Calculated properties

We ran PBE on a (11-20) slab of AlGaCu2O4 [P-3m1, #164] (7.4 Å thick film) and found that its average nearest-neighbor distance is 1.859 angstrom, its height difference between the highest and lowest nuclei in the film is 6.167 angstrom and its shortest interatomic distance d_min is 1.780 angstrom.
We ran PBE on a 2D sheet of ZrHfS2Te2 and found that its lattice constant a is 3.809 angstrom, its cell length b is 6.588 angstrom, its average nearest-neighbor distance is 2.670 angstrom, its height difference Δz between the highest and lowest atoms is 3.797 angstrom and its average bond length from Te to its 3 closest atoms is 2.904 angstrom.
We ran PBE on a (111) slab of cubic potassium hexabromoplatinate (17.3 Å thick film) and found that its theoretical VBM–CBM gap is 1.26 eV.
We ran PBEsol on PdNa2C2 [P-3m1, #164] (biaxially strained by -2% in the ordered crystal's own (0001) plane) and found that its lattice constant a is 4.370 angstrom and its cell parameter along the c axis is 5.228 angstrom. As measured, unstrained PdNa2C2 (P-3m1) has a = 4.464 Å (powder diffraction).